{"formula": "In3AlAs3Sb", "sg": "Pmm2, #25", "xc": "PET-OMat-S (machine-learned potential)", "isotropic shear modulus μ (Hill approximation) [GPa]": 25.97, "Young's modulus (Voigt–Reuss–Hill average) [GPa]": 66.10, "polycrystalline Poisson's ratio ν (Hill average)": 0.273, "calculated Vickers hardness (empirical relation) [GPa]": 3.921, "longitudinal wave velocity of the polycrystalline aggregate [km/s]": 4.067, "v_t (polycrystal) [km/s]": 2.274}
{"formula": "BaAgZnGa2", "sg": "I-4m2, #119", "xc": "rMS-RPBEl", "V/N [Å³/atom]": 23.0}
{"formula": "SrAg2SiSTe3", "sg": "Cm, #8", "xc": "DFT-r2SCAN", "remark": "without LO-TO splitting", "highest optical phonon frequency at Γ [cm-1]": 501}
{"formula": "RuSF", "sg": "P3m1, #156", "xc": "DFT-PBEsol", "magnetization M [μB per atom]": 0.14}
{"formula": "AlSBr", "sg": "P3m1, #156", "xc": "r2SCAN+rVV10", "V/N [Å³/atom]": 21.9}
{"formula": "ZrSn2GeO8", "sg": "I-4, #82", "xc": "DFT-HSE06", "remark": "without LO-TO splitting", "highest optical phonon frequency at Γ [cm-1]": 768}
{"formula": "delafossite CuInO2", "sg": "R-3m", "case": "+1% uniaxial strain along [0001]", "xc": "DFT-PBEsol", "strain-induced change in total energy [meV per atom]": 0.968, "uniaxial normal stress (compression negative) [GPa]": 2.507}
{"formula": "SnP2", "sg": "Pa-3", "xc": "DFT-r2SCAN", "density ρ [g/cm^3]": 4.745, "mean nearest-neighbor separation [Å]": 2.323, "lattice parameter a [Å]": 6.324, "mean nearest-neighbour (NN) separation for phosphorus [Å]": 2.140}
{"formula": "RhNiP", "sg": "F-43m, #216", "xc": "DFT-r2SCAN", "V/N [Å³/atom]": 12.9}
{"formula": "Ga4Al2P3As3", "sg": "P-4m2, #115", "xc": "PET-OMat-S (machine-learned potential)", "remark": "without LO-TO splitting", "highest optical phonon frequency at Γ [cm-1]": 424}
{"formula": "ZrAuCuIn", "sg": "F-43m, #216", "xc": "BEEF-vdW", "V/N [Å³/atom]": 18.7}
{"formula": "HgPb2I3Cl", "sg": "Cm, #8", "xc": "MACE-MPA-0 (machine-learned potential)", "B_0 [GPa]": 5}
{"formula": "BaCuSnGe2", "sg": "I4mm, #107", "xc": "SevenNet-0 (machine-learned potential)", "E_f [eV per atom]": -0.37}
{"formula": "MoIr3", "sg": "P63/mmc, #194", "xc": "DFT-r2SCAN", "V/N [Å³/atom]": 14.4, "experiment": "volume = 14.29 Å³/atom (diffraction)"}
{"formula": "magnesium orthosilicate", "sg": "Cmc21, #36", "case": "at 5 GPa", "xc": "DFT-r2SCAN", "theoretical VBM–CBM gap [eV]": 6.01, "experiment": "Mg2SiO4 (forsterite, olivine, Pnma) at ambient pressure: band gap = 8.8 eV (approximate)"}
{"formula": "CrCo3Ni", "sg": "Cm, #8", "xc": "PET-OMat-S (machine-learned potential)", "isotropic shear modulus μ (Hill approximation) [GPa]": 110.6, "Young's modulus (Voigt–Reuss–Hill average) [GPa]": 266.1, "largest normal-mode wavenumber at the simulation cell's Brillouin-zone center [cm-1]": 251.8, "ΔH_mix relative to CrCo4 (I4/m) and CrNi4 (I4/m) [meV per atom]": 9.515, "polycrystalline Poisson's ratio ν (Hill average)": 0.203, "longitudinal wave velocity of the polycrystalline aggregate [km/s]": 5.799}
{"formula": "WTiMo2S8", "sg": "P-6m2", "xc": "rev-vdW-DF2", "theoretical VBM–CBM gap [eV]": 0.00}
{"formula": "HgCd4STe4", "sg": "R3m, #160", "case": "+1.6% biaxial strain in the (0001) plane", "xc": "DFT-HSE06", "theoretical lowest direct band-gap energy E_dir [eV]": 0.754, "strain-induced change in total energy [meV per atom]": 3.968, "average in-plane normal stress (+ tensile, − compressive) [GPa]": 1.177}
{"formula": "CdAlPSe", "sg": "R3m, #160", "xc": "DFT-PBEsol", "B_0 [GPa]": 68}
{"formula": "IrLiIn2", "sg": "Fm-3m, #225", "xc": "DFT-HSE06", "remark": "doubtful: it includes the strain energy of another functional's geometry", "E_f [eV per atom]": -0.42}
{"formula": "CsSn4Bi3", "sg": "P4/mmm", "xc": "DFT-HSE06", "D(E) averaged from about 0.2 eV below to about 0.2 eV above E_F [states/eV per atom]": 0.359}
{"formula": "SrPbO2", "sg": "P4mm", "xc": "r2SCAN+rVV10", "remark": "doubtful: the cell and its end members may not have kept one structure", "ΔH_mix relative to PbO (P4/nmm) and SrO (P4/nmm) [meV per atom]": -3.609}
{"formula": "HfMoS2Te2", "sg": "P3m1", "xc": "DFT-HSE06", "remark": "doubtful: it includes the strain energy of another functional's geometry", "E_f [eV per atom]": -0.78}
{"formula": "MgHfZrPd", "sg": "P4mm, #99", "xc": "DFT-PBEsol", "c13 [GPa]": 77.93, "c33 [GPa]": 98.68, "c44 [GPa]": 66.71, "direction-averaged ω_p [eV]": 4.332, "in-plane Drude plasma frequency [eV]": 4.527, "free-carrier plasma energy in the c direction [eV]": 3.914}
{"formula": "HfRhPt", "sg": "Imm2, #44", "xc": "DFT-r2SCAN", "density ρ [g/cm^3]": 15.95, "mean nearest-neighbor separation [Å]": 2.759, "lattice parameter a [Å]": 3.032, "b-axis lattice constant [Å]": 3.633, "c-axis lattice parameter [Å]": 9.008, "⟨d_NN⟩ (Hf site, 12-fold coordination) [Å]": 2.863}
{"formula": "Ca2TeCl2", "sg": "P-3m1, #164", "xc": "DFT (LDA)", "remark": "without LO-TO splitting", "highest optical phonon frequency at Γ [cm-1]": 228}
{"formula": "CaLaAu4", "sg": "Imm2, #44", "xc": "rMS-RPBEl", "E_f [eV per atom]": -0.79}
{"formula": "CaCu2SiTe4", "sg": "I-42m, #121", "xc": "optB88-vdW", "CBM effective mass [mₑ]": 0.58}
{"formula": "Ni7Ge", "sg": "Fm-3m, #225", "case": "+3.6% biaxial strain in the (001) plane", "xc": "DFT-r2SCAN", "V/N [Å³/atom]": 11.1}
{"formula": "Cd3Hg2SeTe4", "sg": "R3m, #160", "xc": "SevenNet-0 (machine-learned potential)", "B_0 [GPa]": 35}
{"formula": "Al3PSb2", "sg": "Imm2", "case": "+3% biaxial strain in the (001) plane", "xc": "DFT-HSE06", "theoretical lowest direct band-gap energy E_dir [eV]": 1.602}
{"formula": "Sc6Ir3Cu2Ag", "sg": "Immm", "xc": "DFT (LDA)", "remark": "doubtful: it includes the strain energy of another functional's geometry", "E_f [eV per atom]": -0.69}